[DFT-LDA] LiScBi2O7 (C2, No. 5) (remark: without LO-TO splitting): maximum zone-center phonon frequency (no LO-TO splitting) = 617 1/cm
[GGA-PBEsol] SrCl2 (Pnnm, No. 58), at the lattice parameters of CaCl2 (remark: without LO-TO splitting): maximum zone-center phonon frequency (no LO-TO splitting) = 261 1/cm
[GGA-PBEsol] TiSiO4 (F-43m, No. 216) (remark: without LO-TO splitting): maximum zone-center phonon frequency (no LO-TO splitting) = 1073 1/cm
[SevenNet-0 (machine-learned potential)] Ta5CrC3Si3 (Cm, No. 8) (remark: without LO-TO splitting): maximum zone-center phonon frequency (no LO-TO splitting) = 625 1/cm
[GGA-PBEsol] ceria (CeO2) (Fm-3m, No. 225), (111) biaxial strain, ε = +1% (remark: without LO-TO splitting): maximum zone-center phonon frequency (no LO-TO splitting) = 430 1/cm [lab value: unstrained CeO2 (fluorite, Fm-3m): highest zone-centre phonon 465 cm⁻¹]
[Tersoff (force field)] Ge3Si (P3m1, No. 156), (0001) biaxial strain, ε = +1.2% (remark: without LO-TO splitting): maximum zone-center phonon frequency (no LO-TO splitting) = 429 1/cm
[PET-OMat-S (machine-learned potential)] Y2MnAlO6 (P4/mmm, No. 123) (remark: without LO-TO splitting): maximum zone-center phonon frequency (no LO-TO splitting) = 770 1/cm
[PET-OMAD-S (machine-learned potential)] Hf2N2S (P63/mmc, No. 194) (remark: without LO-TO splitting): maximum zone-center phonon frequency (no LO-TO splitting) = 618 1/cm
[PET-OMAD-S+D3(BJ) (machine-learned potential)] In2SeS (R3m, No. 160) (remark: without LO-TO splitting): maximum zone-center phonon frequency (no LO-TO splitting) = 275 1/cm
[PET-MAD-S 1.6 (machine-learned potential)] Ta2W3MoN6 (Amm2, No. 38) (remark: without LO-TO splitting): maximum zone-center phonon frequency (no LO-TO splitting) = 520 1/cm
[DFT-LDA] rock-salt CaSe (remark: without LO-TO splitting): maximum zone-center phonon frequency (no LO-TO splitting) = 191 1/cm [lab value: highest zone-centre phonon 168 cm⁻¹ (single crystal, infrared reflection)]
[GGA-PBEsol] MgZnO2 (R3m), -0.75% biaxial strain in the (10-10) plane (remark: without LO-TO splitting): maximum zone-center phonon frequency (no LO-TO splitting) = 548 1/cm
[GGA-PBEsol] ZrO2 (I41/amd), on the lattice of TiO2 (remark: without LO-TO splitting): maximum zone-center phonon frequency (no LO-TO splitting) = 884 1/cm [lab value: unstrained ZrO2 (monoclinic, P21/c): highest zone-centre phonon 753 cm⁻¹ (powder, Raman spectroscopy)]
[GGA-PBEsol] Ga2NP (P3m1, No. 156) (remark: without LO-TO splitting): maximum zone-center phonon frequency (no LO-TO splitting) = 562 1/cm
[GGA-PBEsol] In3PAs2 (Pmm2, No. 25), (001) biaxial strain, ε = +2% (remark: without LO-TO splitting): maximum zone-center phonon frequency (no LO-TO splitting) = 308 1/cm
[RPBE] Al2PSb (R3m, No. 160) (remark: without LO-TO splitting): maximum zone-center phonon frequency (no LO-TO splitting) = 398 1/cm
[PET-OMAD-S+D3(BJ) (machine-learned potential)] Ga3SbPAs (P3m1, No. 156) (remark: without LO-TO splitting): maximum zone-center phonon frequency (no LO-TO splitting) = 359 1/cm
[MACE-MPA-0 (machine-learned potential)] SnSiO4 (P-6m2, No. 187) (remark: without LO-TO splitting): maximum zone-center phonon frequency (no LO-TO splitting) = 1125 1/cm
[PET-OMAD-S (machine-learned potential)] ZnHgSe2 (P-4m2) (remark: without LO-TO splitting): maximum zone-center phonon frequency (no LO-TO splitting) = 204 1/cm
[MACE-MPA-0 (machine-learned potential)] Ca2SrPBi (P4/mmm) (remark: without LO-TO splitting): maximum zone-center phonon frequency (no LO-TO splitting) = 266 1/cm
[rigid-ion Morse (force field)] TiO2-II, -1.5% [001] uniaxial strain (remark: without LO-TO splitting): maximum zone-center phonon frequency (no LO-TO splitting) = 856 1/cm [lab value: unstrained TiO2 (rutile, P42/mnm): highest zone-centre phonon 826 cm⁻¹ (single crystal, B2g mode)]
[GGA-PBEsol] NiSi (Pmmn, No. 59), (100) biaxial strain, ε = +2.4% (remark: without LO-TO splitting): maximum zone-center phonon frequency (no LO-TO splitting) = 378 1/cm [lab value: NiSi (Pnma): highest zone-centre phonon 398 cm⁻¹ (film, Raman scattering at room temperature)]
[GGA-PBE] Zn2SeTe (P-4m2) (remark: without LO-TO splitting): maximum zone-center phonon frequency (no LO-TO splitting) = 199 1/cm
[GGA-PBEsol] CsNaF2 (P4/mmm, No. 123) (remark: without LO-TO splitting): maximum zone-center phonon frequency (no LO-TO splitting) = 253 1/cm